{"formula": "VNa₂KSe₄", "sg": "I4̄2m", "xc": "WC", "directional harmonic mean hole mass ⟨1/mh*⟩⁻¹ [m0]": 0.881}
{"formula": "TaNi2", "sg": "Fd-3m", "xc": "DFT-r2SCAN", "volume [Å3/atom]": 12.6, "experiment": "TaNi2 (I4/mmm): volume 13.11 Å³/atom (diffraction)"}
{"formula": "In₂AlMg", "sg": "I4̄m2", "case": "under biaxial strain of +1.5% in the (001) plane", "xc": "LAK", "DOS within ~0.2 eV of EF [states/eV per atom]": 0.383, "avg. Fermi velocity vF [10⁵ m/s]": 12.83, "⟨σ∥⟩ (tension positive) [GPa]": 1.025}
{"formula": "Zn₂Au₂La", "sg": "I4/mmm", "xc": "DFT-r2SCAN", "softest optical mode frequency at q = 0 (negative if unstable) [1/cm]": 50.54}
{"formula": "Cu₃PTe₄", "sg": "P4̄3m", "xc": "DFT-HSE06", "formation enthalpy [eV per atom]": -0.07}
{"formula": "RbGaIn2Cl6", "sg": "R3", "xc": "DFT-HSE06", "single-crystal elastic constant C44 [GPa]": -0.84}
{"formula": "TaAs", "sg": "I4₁md", "xc": "SOGGA11", "volume [Å3/atom]": 18.0}
{"formula": "Mg₂Cd₂STeSe₂", "sg": "Amm2", "xc": "GLLB-SC", "directional harmonic mean hole mass ⟨1/mh*⟩⁻¹ [m0]": 0.447}
{"formula": "Ba2Ir2AgRhB4", "sg": "C222", "xc": "r2SCAN+rVV10", "formation enthalpy [eV per atom]": -0.30}
{"formula": "WTaC2", "sg": "P-3m1", "xc": "DFT (LDA)", "volume [Å3/atom]": 10.5}
{"formula": "ordered Mo₀.₇₅W₀.₂₅S₃", "sg": "P1", "xc": "DFT-r2SCAN", "directional harmonic mean hole mass ⟨1/mh*⟩⁻¹ [m0]": 2.237}
{"formula": "GaInB₂Sb₄", "sg": "Amm2", "xc": "vdW-DF-C09", "remark": "doubtful: it includes the strain energy of another functional's geometry", "formation enthalpy [eV per atom]": 0.34}
{"formula": "WBaSe₄", "sg": "I4₁/amd", "case": "under biaxial strain of +1% in the (001) plane", "xc": "DFT-PBEsol", "calculated lowest direct band-gap energy E_dir [eV]": 1.012}
{"formula": "AlInPSb", "sg": "R3m", "xc": "DFT-PBEsol", "remark": "without LO-TO splitting", "highest phonon wavenumber at q = 0 (without LO–TO splitting) [1/cm]": 338}
{"formula": "AlIn₃N₂As₂", "sg": "R3m", "xc": "r2SCAN+SOC", "remark": "doubtful: it includes the strain energy of another functional's geometry", "formation enthalpy [eV per atom]": -0.12}
{"formula": "LaAuO2", "sg": "R-3m", "case": "+1.5% biaxial strain in the (0001) plane, other dimensions held", "xc": "DD-r2SCANH", "calculated lowest direct band-gap energy E_dir [eV]": 4.570}